Simulation summary

Measurements on ZnF2 (P42/mnm) find a linear thermal expansion coefficient of 9.8 10⁻⁶/K.
Task: estimate the fully quasi-harmonic phonons in HSE06 (with r2SCAN's k-mesh correction) result for ZnF2 [Pbcn].
Answer: HSE06 fully quasi-harmonic mean linear CTE at 300 K 12.4 ppm/°C

Task: estimate the r2SCAN meta-GGA result for Ac2Te3S2(20-1) [#5].
Answer: surface energy 0.31 J m⁻²

Q: What does HSE06 hybrid DFT give for Ca3SbBO3 [#194]?
A: The theoretical electronic band gap is 2.89 eV.

Task: estimate the Boltzmann equation in PET-MAD, on a structure that the potential relaxed and DFT didn't result for SrPt3S4 [#223] (temperature: 300).
Answer: Tr(κ_L)/3 at 300 K (BTE, ML interatomic potential) 2.16 W m⁻¹ K⁻¹, lattice thermal conductivity along the most conductive direction at 300 K from the Boltzmann transport equation with a machine-learned potential 2.16 W m⁻¹ K⁻¹, phonon thermal conductivity κ_ph in the direction where it is lowest, from the Boltzmann equation with an ML potential at 300 K 2.16 W m⁻¹ K⁻¹, κ_L,max/κ_L,min at 300 K (MLIP, BTE) 1.00, MLIP-BTE average κ_lat at 300 K with no isotope scattering 2.20 W m⁻¹ K⁻¹ and average phonon broadening relative to mode frequency at 300 K from the BTE with a machine-learning force field 4.45 %

Q: What does r2SCAN+rVV10 give for PtSbAs(201) [#198]?
A: The surface energy is 1.56 J m⁻².

Task: estimate the AMSET without the carriers' screening of phonons (r2SCAN's bands fitted to HSE06's, with spin-orbit coupling) result for Te2Se [#18] (temperature: 300, bands: hse06, carriers: holes, doping: 19).
Answer: Seebeck coefficient calculated with AMSET at 300 K and a hole concentration of 10¹⁹ cm⁻³ 393 uV/K, peak thermoelectric power factor (PF) for holes calculated with AMSET at 300 K 9.5 μW/(cm K²), AMSET best-axis power factor S²σ at optimal hole doping at 300 K 17.9 μW/(cm K²), p-type power factor anisotropy at 300 K (AMSET, best-axis peak over worst-axis value at the same doping) 4.2 and p-type zT_max at 300 K for an assumed κ_lat 0.22

Task: estimate the r2SCAN meta-GGA result for t-triiron boride(310) [#82].
Answer: surface energy 2.61 J m⁻²

Q: What does r2SCAN+rVV10 give for Ca(IO3)2 [P21]?
A: The shear modulus G is 20 GPa and the elastic modulus (E) is 50 GPa.

In experiments on MgO (Fm-3m), the band gap is 7.8 eV.
Q: What does HSE06 hybrid DFT give for magnesium oxide?
A: The theoretical smallest direct gap is 6.61 eV.

Q: What does r2SCAN, for the best-conducting or the mean polarisation give for NaCl-type thorium mononitride (wavelength: 633, thickness: 10)?
A: The energy ħω_pl of the lowest plasma resonance (highest-conductivity or mean polarisation) is 2.72 eV and the threshold energy for interband transitions to give ε″ = 1 (most conductive or averaged polarisation) is 1.28 eV.

Experiment gives BeSe (adamantine, F-43m) a band gap of 4.3 eV (300 K). Experiment gives BeSe (zincblende, F-43m) a smallest direct gap of 5.5 eV (direct gap at zone centre).
Q: What does HSE06 hybrid DFT give for BeSe [P63/mmc]?
A: The theoretical smallest direct gap is 3.27 eV and the theoretical band gap in the presence of spin-orbit coupling is 1.04 eV.

When Sr2N (R-3m) is measured, the density is 3.547 g/cm³ (X-ray).
Task: estimate the optB86b-vdW result for strontium subnitride [#164].
Answer: crystallographic density D_x 3.63 g/cc, ΔE vs. competing phases -86 meV per atom and electronic density of states at the Fermi level N(E_F) 0.32 per eV per atom

Task: estimate the r2SCAN meta-GGA result for Sr3GeO5 [#130].
Answer: net magnetization 0.00 μB per atom

Task: estimate the perturbation theory (r2SCAN) result for Sr2SbI [#166] (temperature: 900, bands: hse06, carriers: electrons, doping: 19).
Answer: high-frequency dielectric constant ε_∞ used in the AMSET calculation 5.8

Q: What does r2SCAN meta-GGA give for PbHgO3 [#194]?
A: The formation enthalpy is -0.46 eV atom⁻¹.

Q: What does r2SCAN meta-GGA give for LaCu2Ga8(114) [#139]?
A: The work function is 4.19 eV.

Q: What does r2SCAN meta-GGA give for Al2WN4 [R-3]?
A: The net magnetization is 0.00 μB per atom.

Q: What does r2SCAN+U give for MgCo2MnO6 [#146]?
A: The net magnetization is 0.00 μB per atom.

Q: What does r2SCAN meta-GGA give for SnBrF(30-1) [#14]?
A: The surface energy is 0.11 J m⁻².

Experimentally, CuFe2S3 (Pnma) has a volume of 18.68 Å³/atom (diffraction).
Q: What does r2SCAN meta-GGA give for CuFe2S3 [#36]?
A: The cell volume per atom is 18.4 Å³/atom.

Task: estimate the HSE06 hybrid DFT result for ZnGe2Se [#31].
Answer: theoretical electronic band gap 1.15 eV

Q: What does r2SCAN meta-GGA give for NaCoPdO4(110) [#74] (spin polarisation off)?
A: The surface energy is 1.26 J m⁻².

Q: What does HSE06 hybrid DFT give for KCu3O2 [#12]?
A: The formation enthalpy is -0.76 eV atom⁻¹.

Task: estimate the r2SCAN meta-GGA result for AgP3(101) [#122].
Answer: work function 4.72 eV